[DFT (PBEsol)] dolomite-type Cd0.5Mg0.5CO3 (space group R-3, no. 148): density = 4.139 g/cm^3, mean nearest-neighbor separation = 1.474 angstrom, a-axis lattice constant = 4.802 angstrom, cell length c = 15.47 angstrom, ⟨dNN⟩ (Cd site, 6-fold coordination) = 2.315 angstrom [experiment: a = 4.782, c = 15.697 Å (powder XRD)]
[DFT (PBEsol)] cubic La3Li (space group Pm-3m, no. 221): density = 5.641 g/cm^3, mean nearest-neighbor separation = 3.533 angstrom, a-axis lattice constant = 4.996 angstrom, La–neighbour distance averaged over the 12 closest atoms = 3.533 angstrom, Li–neighbour distance averaged over the 12 closest atoms = 3.533 angstrom
[DFT (PBEsol)] rock-salt NbC (space group Fm-3m): density = 7.909 g/cm^3, mean nearest-neighbor separation = 2.225 angstrom, a-axis lattice constant = 4.450 angstrom, Nb–neighbour distance averaged over the 6 closest atoms = 2.225 angstrom [experiment: density 7.8 g/cm³ (face-centred cubic), a = 4.461 Å (γ, fcc (rock-salt))]
[DFT (PBEsol)] rhombohedral CNbZr (space group R3m, no. 160): density = 7.149 g/cm^3, mean nearest-neighbor separation = 2.205 angstrom, a-axis lattice constant = 3.212 angstrom, cell length c = 15.30 angstrom, ⟨dNN⟩ (Nb site, 3-fold coordination) = 2.168 angstrom
[r2SCAN meta-GGA] NaInO2 (space group P63/mmc): density = 4.614 g/cm^3, mean nearest-neighbor separation = 2.135 angstrom, a-axis lattice constant = 3.313 angstrom, cell length c = 12.86 angstrom, ⟨dNN⟩ (Na site, 2-fold coordination) = 2.110 angstrom
[DFT (PBEsol)] trigonal Be2CaP2 (space group P-3m1, no. 164): density = 2.548 g/cm^3, mean nearest-neighbor separation = 2.349 angstrom, a-axis lattice constant = 3.715 angstrom, cell length c = 6.547 angstrom, ⟨dNN⟩ (Be site, 4-fold coordination) = 2.230 angstrom [experiment: a = 3.76, c = 6.641 Å (Guinier X-ray powder diffraction)]
[DFT (PBEsol)] tetragonal AgLi (space group P4/mmm, no. 123), 3/3 SL: density = 5.699 g/cm^3, mean nearest-neighbor separation = 2.731 angstrom, a-axis lattice constant = 3.381 angstrom, cell length c = 8.777 angstrom, Li–neighbour distance averaged over the 12 closest atoms = 2.955 angstrom, Ag–neighbour distance averaged over the 12 closest atoms = 2.890 angstrom [experiment: AgLi (CsCl type, Pm-3m): density 5.99 g/cm³]
[DFT (PBEsol)] tetragonal Al3IrNiRh (space group P4mm, no. 99): density = 9.426 g/cm^3, mean nearest-neighbor separation = 2.535 angstrom, a-axis lattice constant = 2.956 angstrom, cell length c = 8.764 angstrom, ⟨dNN⟩ (Rh site, 14-fold coordination) = 2.734 angstrom
[DFT (PBEsol)] A15 SnV3 (space group Pm-3n, no. 223): density = 7.664 g/cm^3, mean nearest-neighbor separation = 2.522 angstrom, a-axis lattice constant = 4.900 angstrom, ⟨dNN⟩ (Sn site, 12-fold coordination) = 2.739 angstrom [experiment: a = 4.96 Å (X-ray diffraction)]
[DFT (PBEsol)] antiperovskite Sc3InB (space group Pm-3m): density = 4.342 g/cm^3, mean nearest-neighbor separation = 2.510 angstrom, a-axis lattice constant = 4.636 angstrom, ⟨dNN⟩ (B site, 6-fold coordination) = 2.318 angstrom [experiment: a = 4.56 Å (diffraction)]
[DFT (PBEsol)] rock-salt ScAs (space group Fm-3m): density = 5.027 g/cm^3, mean nearest-neighbor separation = 2.705 angstrom, a-axis lattice constant = 5.411 angstrom, ⟨dNN⟩ (Sc site, 6-fold coordination) = 2.705 angstrom [experiment: a = 5.48 Å (NaCl type)]
[DFT (PBEsol)] tetragonal CNTi2 (space group P4/mmm, no. 123): density = 5.282 g/cm^3, mean nearest-neighbor separation = 2.123 angstrom, a-axis lattice constant = 3.002 angstrom, cell length c = 4.247 angstrom, ⟨dNN⟩ (Ti site, 6-fold coordination) = 2.123 angstrom
[DFT (PBEsol)] trigonal CaP2Zn2 (space group P-3m1, no. 164): density = 4.171 g/cm^3, mean nearest-neighbor separation = 2.506 angstrom, a-axis lattice constant = 3.987 angstrom, cell length c = 6.733 angstrom, ⟨dNN⟩ (Zn site, 4-fold coordination) = 2.432 angstrom [experiment: a = 4.038, c = 6.836 Å (trigonal P-3m1 Zintl phase, powder X-ray diffraction refinement)]
[DFT (PBEsol)] cubic Pd (space group Fm-3m, no. 225), under uniaxial strain of +1.2% in the [001] direction: density = 12.13 g/cm^3, mean nearest-neighbor separation = 2.726 angstrom, d_min(Pd–first shell) = 2.726 angstrom, maximum distance from Pd to its first-shell neighbors = 2.749 angstrom, average transverse strain = -0.490 % [experiment: unstrained Pd (Fm-3m): density 12.02 g/cm³ (wrought metal)]
[DFT (PBEsol)] rhombohedral As2BeK4 (space group R-3m, no. 166): density = 2.228 g/cm^3, mean nearest-neighbor separation = 2.800 angstrom, a-axis lattice constant = 5.623 angstrom, cell length c = 25.74 angstrom, mean distance between the As site and its first-shell neighbors = 2.077 angstrom [experiment: a = 5.681, c = 25.8 Å (diffraction)]
[DFT (PBEsol)] B3 BeSe, biaxially strained by -1.5% in the (001) plane: density = 4.425 g/cm^3, mean nearest-neighbor separation = 2.206 angstrom, d_min(Se–first shell) = 2.206 angstrom, maximum distance from Se to its first-shell neighbors = 2.206 angstrom, lattice strain Δd/d0 of the (001) planes = 1.220 % [experiment: unstrained BeSe (sphalerite, F-43m): density 4.315 g/cm³]
[DFT (PBEsol)] orthorhombic HfNTi (space group Pmn21, no. 31): density = 9.803 g/cm^3, mean nearest-neighbor separation = 2.123 angstrom, a-axis lattice constant = 3.119 angstrom, unit-cell edge length b = 5.152 angstrom, cell length c = 5.067 angstrom, ⟨dNN⟩ (Hf site, 3-fold coordination) = 2.209 angstrom
[DFT (PBEsol)] CaPb3Te4 (space group Pm-3m): density = 7.360 g/cm^3, mean nearest-neighbor separation = 3.209 angstrom, a-axis lattice constant = 6.419 angstrom, Ca–neighbour distance averaged over the 6 closest atoms = 3.209 angstrom, Pb–neighbour distance averaged over the 6 closest atoms = 3.209 angstrom
[DFT (PBEsol)] tetragonal AgCl2Rb (space group P4/mmm, no. 123): density = 4.055 g/cm^3, mean nearest-neighbor separation = 2.986 angstrom, Rb–neighbour distance averaged over the 6 closest atoms = 3.002 angstrom, Ag–neighbour distance averaged over the 6 closest atoms = 3.002 angstrom
[DFT (PBEsol)] MgPdBi (space group F-43m): density = 8.486 g/cm^3, mean nearest-neighbor separation = 2.784 angstrom, a-axis lattice constant = 6.430 angstrom, ⟨dNN⟩ (Pd site, 8-fold coordination) = 2.784 angstrom
[DFT (PBEsol)] WSi (space group Pm-3m): density = 12.64 g/cm^3, mean nearest-neighbor separation = 2.625 angstrom, a-axis lattice constant = 3.031 angstrom, ⟨dNN⟩ (Si site, 8-fold coordination) = 2.625 angstrom
[DFT (PBEsol)] rhombohedral IPSr2 (space group R-3m, no. 166): density = 4.136 g/cm^3, mean nearest-neighbor separation = 3.117 angstrom, a-axis lattice constant = 4.470 angstrom, cell length c = 23.18 angstrom, ⟨dNN⟩ (Sr site, 3-fold coordination) = 2.993 angstrom
[DFT (PBEsol)] hexagonal MoRu (space group P-6m2, no. 187): density = 11.43 g/cm^3, mean nearest-neighbor separation = 2.711 angstrom, a-axis lattice constant = 2.740 angstrom, cell length c = 4.403 angstrom, ⟨dNN⟩ (Mo site, 12-fold coordination) = 2.726 angstrom
[DFT (PBEsol)] KTlO2 (space group R-3m): density = 7.318 g/cm^3, mean nearest-neighbor separation = 2.420 angstrom, a-axis lattice constant = 3.449 angstrom, cell length c = 18.20 angstrom, ⟨dNN⟩ (K site, 6-fold coordination) = 2.708 angstrom [experiment: a = 3.43, c = 18.3 Å (α-NaFeO2 type)]
[r2SCAN meta-GGA] A15 GaNb3 (space group Pm-3n, no. 223): density = 8.405 g/cm^3, mean nearest-neighbor separation = 2.658 angstrom, a-axis lattice constant = 5.164 angstrom, ⟨dNN⟩ (Ga site, 12-fold coordination) = 2.887 angstrom [experiment: a = 5.165 Å (A15)]
[DFT (PBEsol)] tetragonal LaLuO8V2 (space group I-4m2, no. 119): density = 5.454 g/cm^3, mean nearest-neighbor separation = 1.819 angstrom, a-axis lattice constant = 7.226 angstrom, cell length c = 6.342 angstrom, Lu–neighbour distance averaged over the 8 closest atoms = 2.359 angstrom, La–neighbour distance averaged over the 8 closest atoms = 2.449 angstrom
[DFT (PBEsol)] rock-salt PbSe, biaxially strained by +1.5% in the (001) plane: density = 8.135 g/cm^3, mean nearest-neighbor separation = 3.044 angstrom, d_min(Pb–first shell) = 3.044 angstrom, maximum distance from Pb to its first-shell neighbors = 3.098 angstrom, lattice strain Δd/d0 of the (001) planes = -0.251 % [experiment: unstrained PbSe (cubic, Fm-3m): density 8.15 g/cm³]
[r2SCAN meta-GGA] antifluorite K2Te: density = 2.492 g/cm^3, mean nearest-neighbor separation = 3.545 angstrom, a-axis lattice constant = 8.186 angstrom, ⟨dNN⟩ (Te site, 8-fold coordination) = 3.545 angstrom [experiment: density 2.51 g/cm³ (fluorite, X-ray), a = 8.148 Å (C1)]
[DFT (PBEsol)] half-Heusler AsLiZn: density = 4.805 g/cm^3, mean nearest-neighbor separation = 2.547 angstrom, a-axis lattice constant = 5.882 angstrom, As–neighbour distance averaged over the 8 closest atoms = 2.547 angstrom [experiment: density 4.58 g/cm³ (zincblende), a = 5.94 Å (C1)]
[r2SCAN meta-GGA] monoclinic Ga2Se3 (space group C2/m, no. 12): density = 5.440 g/cm^3, mean nearest-neighbor separation = 2.442 angstrom, a-axis lattice constant = 16.59 angstrom, unit-cell edge length b = 3.833 angstrom, cell length c = 7.403 angstrom, β (conventional cell) = 102.6 °
[r2SCAN meta-GGA] rhombohedral CTaTi (space group R3m, no. 160): density = 9.831 g/cm^3, mean nearest-neighbor separation = 2.131 angstrom, a-axis lattice constant = 3.104 angstrom, cell length c = 14.62 angstrom, ⟨dNN⟩ (Ta site, 3-fold coordination) = 2.172 angstrom
[DFT (PBEsol)] CdPt (space group P-6m2): density = 15.22 g/cm^3, mean nearest-neighbor separation = 2.837 angstrom, a-axis lattice constant = 2.911 angstrom, cell length c = 4.572 angstrom, ⟨dNN⟩ (Cd site, 12-fold coordination) = 2.874 angstrom